crystal; symmetry; system; lab value; functional; remark; result
ordered In0.6Al0.4As0.2Sb0.8; R3m; under 2 GPa pressure; -; PBEsol; -; lowest zone-centre optic mode frequency (negative when imaginary) 24.72 cm⁻¹
yttrium oxide sulfide; C2/c; lattice parameters set to Bi2O2S values; unstrained Y2O2S (P-3m1): band gap = 4.7 eV; PBE0; -; calculated energy band gap 3.87 eV
Ir2RhAl3; Cmmm; +2% biaxial strain in the (001) plane; -; PBEsol; -; "density of states within about 0.2 eV of the Fermi energy 0.381 states/eV per atom; ΔE vs. the undeformed cell 12.48 meV atom⁻¹; mean biaxial stress (tension positive) 7.197 GPa"
trinickel aluminide; Fm-3m; -; -; LDA; -; lowest zone-centre optic mode frequency (negative when imaginary) 195.3 cm⁻¹
SrNiCl6; R-3m; -; -; LDA; -; lowest zone-centre optic mode frequency (negative when imaginary) -58.56 cm⁻¹
SrC2-II; C2/c; -; volume = 19.25 Å³/atom (diffraction); HSE06; -; mean atomic volume 19.3 Å³ per atom
Al2BP2As; I-4m2; under uniaxial strain of +2% in the [100] direction, other dimensions fixed; -; PBEsol; -; "ΔE vs. the undeformed cell 3.740 meV atom⁻¹; uniaxial stress σ (positive in tension) 3.313 GPa"
Ga7P2Bi3Sb2; R3m; -; -; r2SCAN; -; density of states within about 0.4 eV of the Fermi energy 0.071 states/eV per atom
PbCdSnSe3; P3m1; -; -; PET-OMAD-S (machine-learned potential); -; mean atomic volume 25.6 Å³ per atom
Ca6GeO8; Fm-3m; -; -; vdW-DF; -; electron effective mass 0.49 mₑ
Y2N; R-3m; lattice parameters set to In2N values; -; r2SCAN; -; density of states within about 0.2 eV of the Fermi energy 0.810 states/eV per atom
ordered SnS0.4Se0.4Te0.2; R3m; -; -; TM; doubtful: it includes the strain energy of another functional's geometry; enthalpy of formation -0.42 eV per atom